Calculated properties

r2SCAN0 predicts that B1 LaSe has a lattice constant a of 6.087 Å. In the lab, LaSe (Fm-3m) shows a = 6.066 Å (NaCl type).
HSE predicts that Hf2La2O7 pyrochlore has a lattice constant a of 10.764 Å. As measured, Hf2La2O7 (Fd-3m) has a = 10.78 Å (pyrochlore).
RPBE gives FeNdO3 (Pnma) a lattice constant a of 5.755 Å, a b-axis length of 7.877 Å and a c of 5.508 Å. In the lab, it shows a = 5.578, b = 7.764, c = 5.455 Å (295 K, powder XRD, on the paper's own axes).
r2SCAN+rVV10 gives Rb2CO3 (P2_1/c) a lattice constant a of 5.832 Å, a b-axis length of 10.072 Å, a c of 7.132 Å and a lattice parameter β of 99.56 degrees.
AM05 predicts that empressite (AgTe) has a lattice constant a of 19.708 Å, a b-axis length of 8.847 Å and a c of 4.640 Å. Experiment gives it a = 20.1, b = 8.882, c = 4.614 Å (diffraction, on the paper's own axes).
r2SCANh gives Nb2MnO6 (Pbcn) a lattice constant a of 14.411 Å, a b-axis length of 5.762 Å and a c of 5.063 Å. As measured, it has a = 14.424, b = 5.761, c = 5.084 Å (diffraction, on the paper's own axes).
revTPSS gives anti-ReO3 Cu3N a lattice constant a of 3.779 Å. Experimentally, it has a = 3.81 Å (D0_9).
rVV10 gives cubic Laves phase Rh2Sm a lattice constant a of 7.675 Å. Experiment gives it a = 7.492 Å (MgCu2 type, Rh-rich).
vdW-DF2 predicts that ZrRb2F6 (P-3m1) has a lattice constant a of 6.241 Å and a c of 4.858 Å. As measured, it has a = 6.16, c = 4.82 Å (X-ray diffraction).
B3LYP gives half-Heusler NiYSb a lattice constant a of 6.410 Å. As measured, it has a = 6.312 Å (diffraction).
r²SCAN gives YNiAl (P-62m) a lattice constant a of 6.931 Å and a c of 3.906 Å. Measurements on it find a = 7.04, c = 3.84 Å (ZrNiAl type).
GGA-PBE predicts that C15 Co2Hf has a lattice constant a of 6.883 Å. In experiments on it, a = 6.918 Å (C15 Cu2Mg type).
LAK predicts that Ag5SbS4 (Cmc2_1) has a lattice constant a of 7.946 Å, a b-axis length of 12.773 Å and a c of 9.279 Å. Measurements on Ag5SbS4 (Cmc21) find a = 7.833, b = 12.458, c = 8.527 Å (single crystal, 293 K, single-crystal X-ray diffraction, on the paper's own axes).
vdW-DF3-opt2 predicts that cadmium thiogallate (Ga2CdS4) has a lattice constant a of 5.539 Å and a c of 10.240 Å. In experiments on it, a = 5.56 Å (defect chalcopyrite, 298 K).
vdW-DF-cx gives BiTl2P2S7 (C2/c) a lattice constant a of 22.937 Å, a b-axis length of 6.659 Å, a c of 18.333 Å and a lattice parameter β of 121.26 degrees.
SCAN predicts that wurtz-kesterite SnZnLi2Se4 has a lattice constant a of 6.720 Å, a b-axis length of 7.048 Å, a c of 10.701 Å and a lattice parameter β of 128.86 degrees. As measured, it has a = 6.685, b = 7.03 Å (single crystal, 296 K, single-crystal X-ray diffraction, on the paper's own axes).